| crystal | space group | case | method | volume per atom [Å³/atom] | lab value |
|---|---|---|---|---|---|
| ordered Sr0.25Ca0.75S | Pm-3m, no. 221 | - | PET-OMAD-S (machine-learned potential) | 23.5 | - |
| Mo | Im-3m | +1.6% biaxial strain in the (001) plane | PW91 | 16.2 | unstrained Mo (Im-3m): volume 15.58 Å³/atom (diffraction) |
| ordered TiTa0.5Nb0.5C2 | P4/mmm, no. 123 | - | PBE | 10.8 | - |
| aurostibite (AuSb2) | - | under 4 GPa | PET-OMAD-S (machine-learned potential) | 23.7 | AuSb2 (Pa-3) at ambient pressure: volume 24.60 Å³/atom (diffraction) |
| ordered Sc0.5Al0.5N | P4/nmm, no. 129 | - | PBEsol | 9.9 | - |
| RuZrSi | F-43m, no. 216 | - | MACE-MPA-0 (machine-learned potential) | 18.4 | RuZrSi (P-62m): volume 15.78 Å³/atom (diffraction) |
| GaBAs2 | P-4m2, no. 115 | uniaxial strain ε = -3.6% along [110] | LDA | 17.2 | - |
| ThCr2Si2-type Ir2YSi2 | - | - | PBE | 16.5 | Ir2YSi2 (P4/nmm): volume 16.12 Å³/atom (293 K, diffraction) |
| half-Heusler SnCoTa | - | - | PBEsol | 17.0 | - |
| AlBaGe | P-6m2, no. 187 | - | PET-OMAD-S (machine-learned potential) | 27.5 | - |
| Mg2C | Fm-3m | - | PBE+D3(BJ) | 13.0 | - |
| zinc-blende GaSb | - | - | PBEsol | 28.5 | - |